Calculated properties

Ba4Bi2S(0 0 1) surface in C2/m, 8.4 Å thick layer
functional: HSE06
ionization potential (IP): 3.15 eV

In2Al3P3Sb2(11-20) surface in R3m, 8.3 Å thick layer
functional: PBEsol
ionization potential (IP): 5.03 eV

CaO2 (calcium dioxide) in C2/c, (0 1 0) surface plane, 7.1 Å thick layer
functional: TM
ionization potential (IP): 4.16 eV

BaMgSi(0 1 0) surface in Pnma, 11.9 Å thick layer
functional: r2SCAN
ionization potential (IP): 3.00 eV

orthorhombic antiperovskite Ba3GeO(0 0 1) surface, 11.2 Å thick layer
functional: HISS
ionization potential (IP): 1.79 eV

TeAsCl, sheet
functional: r2SCAN
remark: doubtful
ionization potential (IP): 7.13 eV

HfVO4(0 1 0) surface in P2/c, 10.2 Å thick layer
functional: r2SCAN
ionization potential (IP): 5.65 eV

Hg3STe2 in Imm2, (010) surface, 13.4 Å film
functional: PBEsol
ionization potential (IP): 4.86 eV

Mg2Zn3S4Te(11-20) surface in R3m, 5.9 Å thick layer
functional: N12
ionization potential (IP): 5.49 eV

CdGaSbTe(11-20) surface in R3m, 6.6 Å thick layer
functional: TASK
ionization potential (IP): 5.10 eV

Li2SrSe2(11-20) surface in P-3m1, 6.4 Å thick layer
functional: PBEsol
ionization potential (IP): 4.73 eV

ceria (CeO2) in Fm-3m, (110) surface, 9.5 Å film
functional: HISS
ionization potential (IP): 6.11 eV
expt.: CeO2 (Fm-3m): ionisation energy 7.6 eV (film, (100) face, photoelectron spectroscopy)

ordered Ga0.2Al0.8N(1 0 0) surface in I-4, 7.0 Å thick layer
functional: HSE06
ionization potential (IP): 6.47 eV

PbSe2 (lead diselenide) in Pa-3, (1 1 0) surface plane, 10.1 Å thick layer
functional: HSE06
ionization potential (IP): 4.69 eV

AgOF(0 1 0) surface in C2/m, 7.2 Å thick layer
functional: HISS
remark: doubtful: the cells may be in different spin or electronic states, so their differences needn't come from the stated change
ionization potential (IP): 6.69 eV

Sc4GeO8(1 0 0) surface in C2/m, 10.1 Å thick layer
functional: LDA
ionization potential (IP): 8.58 eV